First-principles data

Task: estimate the r2SCAN+rVV10 result for zinc-blende manganese(II) oxide.
Answer: calculated band-gap energy 0.00 eV
Measurements on MnO (Fm-3m) find a band gap of 4.1 eV (powder, O K-edge x-ray emission and absorption).

Task: estimate the r²SCAN result for GaAlN2 (No. 129).
Answer: lowest zone-centre optic mode frequency (negative when imaginary) 162.8 cm^-1, lattice thermal conductivity at 300 K, averaged over x, y and z 20.70 W m-1 K-1, in-plane (⊥ c) lattice thermal conductivity at 300 K 22.97 W m-1 K-1, lattice thermal conductivity κ_L along c at 300 K 16.15 W m-1 K-1 and mean phonon thermal conductivity κ_ph at 300 K, excluding phonon-isotope scattering 20.82 W m-1 K-1

Task: estimate the PET-MAD-S 1.6 (machine-learned potential) result for Mg4ZnTe5 (No. 160).
Answer: C44 11.65 GPa, Poisson's ratio ν_H in the Hill approximation 0.328, longitudinal wave velocity of the polycrystalline aggregate 3.694 km/s, transverse wave speed c_T in a polycrystalline solid 1.867 km/s and θ_D from the mean sound velocity 195.1 K

Task: estimate the HSE12 result for YZrAs (No. 139).
Answer: mean atomic volume 21.9 Å³ per atom

Task: estimate the PET-OMat-S (machine-learned potential) result for CdAlInS4 (No. 82).
Answer: shear modulus (VRH average) 9.73 GPa, Hill-averaged Young's modulus 23.47 GPa, highest zone-center phonon frequency of the computed cell 420.3 cm^-1, enthalpy of mixing ΔH_mix from the I4/m end members CdIn2S4 and CdAl2S4 5.183 meV/atom, Poisson's ratio ν_H in the Hill approximation 0.206 and longitudinal wave velocity of the polycrystalline aggregate 2.742 km/s

Q: What does BLYP give for Ag3NbO4 (No. 44) (cell parameters taken from In3NbO4) (remark: doubtful: the gap is so narrow that the bands may be crossed or inverted)?
A: The calculated min. direct gap is 0.367 eV.

Q: What does PET-OMat-S (machine-learned potential) give for Ag2ZnGeTe4 (No. 121)?
A: The shear modulus (VRH average) is 15.43 GPa, the Hill-averaged Young's modulus is 40.93 GPa, the C11 is 51.58 GPa, the C12 is 32.14 GPa, the C13 is 33.44 GPa and the C33 is 53.24 GPa.

Task: estimate the r²SCAN result for CsHO (No. 36) (cell parameters taken from RbHO).
Answer: mean nearest-neighbour distance 1.591 angstrom and mean bond length between the Cs site and its 11 nearest neighbours 2.974 angstrom

Q: What does HSE06 give for PdPt7Si4 (No. 121) (remark: without LO-TO splitting)?
A: The ω_max(Γ) is 435 cm^-1.

Q: What does SCAN give for CdLaAuGa (F-43m) (remark: doubtful)?
A: The avg. Fermi velocity v_F is 9.076 10⁵ m/s.

Task: estimate the GGA-PBEsol result for Ti5W (Cmmm).
Answer: lattice parameter a 4.525 angstrom, b-axis length 13.87 angstrom, c-axis lattice parameter 3.137 angstrom, crystallographic density D_x 7.138 g/cm^3 and mean nearest-neighbour distance 2.679 angstrom

Q: What does r²SCAN give for Hf2RuNi (P4/mmm)?
A: The ab-plane ρ × λ is 11.80 10⁻¹⁶ Ω m² and the ρλ along the c-axis is 7.719 10⁻¹⁶ Ω m².

Task: estimate the optB88-vdW result for LuNbAl4 (No. 216).
Answer: calculated band-gap energy 0.00 eV

Task: estimate the r2SCAN+rVV10 result for Ba2Cu3AgO4 (No. 12) (-1% strain applied along the [010] axis).
Answer: total energy per atom referenced to zero strain 0.482 meV/atom and longitudinal stress in uniaxial tension (+) or compression (−) -0.926 GPa

Task: estimate the HSE06 result for RaMgAsH (No. 156).
Answer: lattice parameter a 4.560 angstrom, c-axis lattice parameter 5.303 angstrom, crystallographic density D_x 5.673 g/cm^3 and mean nearest-neighbour distance 2.295 angstrom

Q: What does PBEsol+DMFT give for Ta2V4CN2 (No. 5)?
A: The largest persistent d-electron local moment in the paramagnet is 0.168 Bohr magnetons, the max. instantaneous d moment is 1.816 Bohr magnetons and the quasiparticle mass enhancement is 1.241.

Task: estimate the PET-OMAD-S (machine-learned potential) result for Ti4PtZn (Cmmm).
Answer: lowest zone-centre optic mode frequency (negative when imaginary) 64.82 cm^-1

Q: What does GGA-PBEsol give for Ni5AgSn2 (Amm2)?
A: The bulk elastic modulus is 172 GPa.

Q: What does PET-OMat-S (machine-learned potential) give for B5N3PAs (Imm2)?
A: The shear modulus (VRH average) is 163.7 GPa, the Hill-averaged Young's modulus is 397.1 GPa, the Poisson's ratio ν_H in the Hill approximation is 0.213, the H_V (empirical estimate) is 24.72 GPa, the longitudinal wave velocity of the polycrystalline aggregate is 10.59 km/s and the transverse wave speed c_T in a polycrystalline solid is 6.395 km/s.

Task: estimate the PET-OMat-S (machine-learned potential) result for Ta2WV2C5 (No. 156).
Answer: C44 106.8 GPa, Poisson's ratio ν_H in the Hill approximation 0.286, longitudinal wave velocity of the polycrystalline aggregate 6.719 km/s, transverse wave speed c_T in a polycrystalline solid 3.678 km/s and θ_D from the mean sound velocity 558.5 K

Q: What does CHGNet 0.3.0 (machine-learned potential) give for Rb2TeCl4I2 (No. 139) (at a pressure of 4.5 GPa)?
A: The mean atomic volume is 29.0 Å³ per atom.

Q: What does WC give for SrIn4Bi2 (No. 12)?
A: The E_form is -0.26 eV per atom.

Q: What does PET-OMat-S (machine-learned potential) give for ZrZnIn2 (No. 123)?
A: The mean atomic volume is 20.5 Å³ per atom.

Task: estimate the optPBE-vdW result for HfZr3Sb2 (No. 1).
Answer: density of states within about 0.4 eV of the Fermi energy 0.717 states/eV per atom and enthalpy of mixing ΔH_mix from the I4/mmm end members Zr2Sb and Hf2Sb 0.117 meV/atom